Simulation summary

Crystal	Space group	Case	Method	Result	experimental value
Y3InO6	Pc	-	PBE0	calculated E_g 6.0 eV	Y1.5In0.5O3 (alloy, Ia-3): band gap = 4.7 eV (film, UV-vis transmission)
rhombohedral ScAlO3	R3c	-	PBE	direction-averaged hole mass m_h (harmonic mean) 1.116 m₀	-
monoclinic CsBSe3(001)	P21/c	slab thickness = 5.9 Å	PET-OMAD-S (machine-learned potential)	E_surf 0.2 J m-2	-
1T-HfSe2	P-3m1	sheet, 4 layers	PBE+D3(BJ)	CBM depth below vacuum 5.1 eV	-